DFT results

Ag2CdNI (No. 123) | PBEsol | mean atomic volume: 19.0 Å^3/atom
GaB3Sb4 (No. 215) | PBEsol | mean atomic volume: 20.3 Å^3/atom
CaF2 (No. 26) | PET-MAD-S 1.6 (machine-learned potential) | mean atomic volume: 14.1 Å^3/atom [experimental value: CaF2 (Fm-3m): volume 13.59 Å³/atom (diffraction)]
SiC (P-6m2) | rev-vdW-DF2 | mean atomic volume: 13.8 Å^3/atom [experimental value: SiC (R3m): volume 10.34 Å³/atom (diffraction)]